Computed values

1. Ga$_2$AlN$_3$ (gallium aluminum nitride) [R3, no. 146]: HSE06@PBE calculated smallest direct gap 3.682 eV [observed: Ga2AlN3 (alloy, P63mc): band gap 4.09 eV (film, photoluminescence peak)]
2. CsPbBr$_2$Cl [P4/mmm, no. 123], -0.8% (100) biaxial strain: SevenNet-0+D3(BJ) (machine-learned potential) strain-induced change in total energy 0.897 meV atom⁻¹, average of the two in-plane principal stresses (tension taken as positive) -0.459 GPa
3. Ag$_4$Se$_3$ (silver selenide) [R$\bar{3}$m, no. 166]: DFT-PBEsol DOS near E$_F$ (about ±0.2 eV) 0.615 states/eV per atom
4. intermetallic TiTaAl$_4$ [Imma, no. 74]: DFT-PBEsol E$_{form}$ -0.33 eV per atom